First-principles data

Compound & Space group & System & Functional & Remark & Result & measured \\
\hline
MnO & R-3m & neutral O vacancy, 28-atom cell & LDA & - & total spin magnetic moment of the cell 0.000 Bohr magnetons; largest atomic spin magnetic moment 4.600 Bohr magnetons & - \\
(100) polar orthorhombic ZrO$_2$ surface & - & thickness t = 8.0 Å & PBE & - & ionization potential (IP) 7.1 eV & - \\
PtPI & P3m1 & sheet, 2 layers & PW91 & - & electronic DOS in a window of about ±0.2 eV centered on the Fermi energy 0.426 states/eV per atom & - \\
Rb$_2$MnS$_2$ (rubidium manganese sulfide) & Ibam & substitutional Au on the Mn site (Au$_{\mathrm{Mn}}$), site fraction 1/6 & PBE & not the ground state & total spin magnetic moment of the cell 24 Bohr magnetons; largest atomic spin magnetic moment 3.980 Bohr magnetons & - \\
InSbSeTe2 & R3m & sheet, 1 layer & r2SCAN & doubtful & ionization potential (IP) 4.9 eV & - \\
MgGeO$_3$ & Cm & - & rigid-ion Morse (force field) & - & V/N 11 Å^3/atom & MgGeO3 (C2/c): volume 10.88 Å³/atom (293 K, diffraction) \\
Ge$_5$Si & R3 & neutral Ge interstitial (Ge$_{\mathrm{i}}$), 24 atoms per supercell & PBE & - & maximum change in position of a host atom 0.115 Å & - \\
full-Heusler Co$_2$FeAl & - & neutral Al monovacancy (V$_{\mathrm{Al}}$), 32-atom host supercell, chemical potentials taken from the elemental phases & PET-OMat-S (machine-learned potential) & - & formation energy 3.4 eV & - \\
ScNbSi$_2$ (scandium niobium silicide) & Pmn2$_1$ & (110) face, thickness t = 9.8 Å & PBE & - & work function 4.0 eV & - \\
stishovite (SiO2) & P42/mnm & - & PBEsol & - & V/N 8 Å^3/atom & volume 7.76 Å³/atom (diffraction) \\
MnFePdNi$_2$Pt$_3$ & Amm2 & - & MACE-MPA-0 (machine-learned potential) & - & Voigt–Reuss–Hill shear modulus 84.88 GPa; E$_{VRH}$ 222.9 GPa; highest zone-center phonon frequency of the computed cell 223.1 1/cm; ΔE$_{mix}$ vs. Amm2 MnFePdNi$_5$ and Amm2 MnFePdPt$_5$ -36.03 meV/atom & - \\
NaCl-type NaH & - & substitutional Mg on the Na site (Mg$_{\mathrm{Na}}$), site fraction 1/16 & SCAN & doubtful: it includes the strain energy of another functional's geometry & energy of substitution 1.8 eV & - \\
H4NBr & P-43m & - & PET-OMAD-S+D3(BJ) (machine-learned potential) & - & V/N 10 Å^3/atom & volume 10.67 Å³/atom (diffraction) \\
NaAg2Cu3Cl6 & P31m & - & PBEsol & - & orientationally averaged effective hole mass (harmonic average) 0.929 m₀; ΔE$_{mix}$ vs. P3m1 AgCuCl$_2$ and P3m1 NaCuCl$_2$ -5.996 meV/atom & - \\
In$_2$AlP$_2$Sb & Imm2 & neutral In antisite on the Al site (In$_{\mathrm{Al}}$), 30 atoms per supercell & r2SCAN+D3(BJ) & - & theoretical max. energy gap near E$_F$ 0.683 eV; theoretical gap between the highest occupied and lowest unoccupied levels 0.683 eV & - \\
Cu$_3$Zn$_2$Pd intermetallic & P$\bar{3}$m1 & - & MS2 & - & E$_f$ -0.2 eV per atom & - \\
TiRh$_3$ intermetallic & Pm$\bar{3}$m & neutral Rh monovacancy (V$_{\mathrm{Rh}}$), 32 atoms per supercell & r2SCAN & - & electronic DOS in a window of about ±0.4 eV centered on the Fermi energy 0.870 states/eV per atom & - \\
GaBSb$_2$ & P$\bar{4}$m2 & neutral B interstitial (B$_{\mathrm{i}}$), 32 atoms per supercell & r2SCAN & - & maximum change in position of a host atom 0.762 Å & - \\
ScLuO3 & - & (001) film, about 12 Å thick (on the ordered crystal's own axes), with S for the outermost O & PW91 & - & theoretical direct band gap 1.594 eV & - \\
Ga$_4$Al$_3$Sb$_7$ (gallium aluminum antimonide) & R3m & neutral Sb monovacancy (V$_{\mathrm{Sb}}$) (site 3 of 7), 42-atom host supercell, chemical potentials taken from the elemental phases & r2SCAN & - & formation energy 3.8 eV & - \\
IrSbS & Pmn2$_1$ & - & LDA & - & B$_0$ 158 GPa & - \\
ordered Rb$_2$Se$_{0.25}$S$_{0.75}$ & Pm$\bar{3}$m & - & PBE & - & ε(0) 7 & - \\
(001) bcc Fe surface & - & thickness t = 7.1 Å & LDA & doubtful: it includes the strain energy of another functional's geometry & surface energy 3.4 J m-2 & Fe (Im-3m): mean surface energy 2.1 J/m² (generally measured just below the melting point) \\
ordered CdTe$_{0.25}$S$_{0.75}$ & Pm$\bar{3}$m & - & PET-OMat-S (machine-learned potential) & - & B$_0$ 61 GPa & - \\